Simulation summary

We ran HSE06 on Cu2Ga2Se3S [C2, monoclinic] (at 1 GPa) and found that its theoretical bandgap is 1.61 eV. As measured, CuGaS0.5Se1.5 (alloy, I-42d) at ambient pressure has an optical gap of 1.67 eV (absorption).
When Al2NP [P3m1] (+1% biaxial strain in the (0001) plane, other dimensions held) is calculated with r2SCAN, the average nearest-neighbor distance is 2.047 Å, the smallest first-neighbour distance of aluminum is 1.867 Å and the distance from aluminum to the furthest atom in its first coordination sphere is 2.373 Å.
We ran LDA on A15 Mo3Sn [Pm-3n, cubic] and found that its cell volume per atom is 16.1 Å³/atom.
We ran PBEsol on Sr2Fe2OSe2F2 [I4/mmm, tetragonal] (at 8 GPa) and found that its minimum optical phonon frequency ω_min at the Γ point (imaginary modes negative) is 101.7 cm⁻¹.
We ran r2SCAN on TaW3CN3 [Pmm2, orthorhombic] and found that its e-ph coupling constant is 0.803 and its 300 K electron mean free path is 4.415 nm.
We ran optB86b-vdW on Ga3PSb2 [P3m1, trigonal] (+1.5% shear strain between [0001] and [11-20]) and found that its average DOS within approximately ±0.2 eV of the Fermi level is 0.050 states/eV per atom.
We ran BLYP on VRh [Pm-3m] and found that its average DOS within approximately ±0.2 eV of the Fermi level is 1.621 states/eV per atom, its mean magnitude of the group velocity on the Fermi surface is 2.722 10⁵ m/s, its spin polarization near the Fermi level is 60.69 % and its maximum spin magnetic moment on a single atom is 1.377 μB.
When HfW2N [Cmmm, orthorhombic] is calculated with MS2 (remark: doubtful: it includes the strain energy of another functional's geometry), the E_form is -0.30 eV per atom.
We ran PBEsol on Mn2GeSe4 [Cmmm, orthorhombic] (on the lattice of Mn2SnSe4) and found that its average DOS within approximately ±0.2 eV of the Fermi level is 0.436 states/eV per atom and its maximum spin magnetic moment on a single atom is 4.032 μB.
When LiZn2AlO4 [I-42m] is calculated with PBEsol, the incompressibility is 122 GPa.
We ran HSE06 on Mg2AgAu4 [I4/mmm, tetragonal] and found that its E_form is -0.32 eV per atom.
We ran PET-OMat-S (machine-learned potential) on Sr2MgZn [P4/mmm] and found that its elastic stiffness coefficient c44 is 18.71 GPa, its Poisson's ratio (Voigt–Reuss–Hill average) is 0.242, its aggregate compressional wave velocity VP is 3.480 km/s, its transverse elastic wave velocity in the polycrystal is 2.030 km/s and its θD from elastic constants is 208.7 K.
We ran LAK on B2 CoGa (+2% uniaxial strain along [001]) and found that its cell volume per atom is 12.0 Å³/atom. When unstrained CoGa (Pm-3m) is measured, the volume is 11.92 Å³/atom (diffraction).
When SrZn2SiAs [I4mm, tetragonal] is calculated with PET-OMAD-S (machine-learned potential) (remark: without LO-TO splitting), the highest phonon wavenumber at q = 0 (without LO–TO splitting) is 277 cm⁻¹.
When SrInSn4 [C2/m, monoclinic] is calculated with r2SCAN, the average DOS within approximately ±0.4 eV of the Fermi level is 0.394 states/eV per atom.
We ran PBEsol on PdCu2 [Fd-3m, cubic] and found that its cell volume per atom is 12.4 Å³/atom.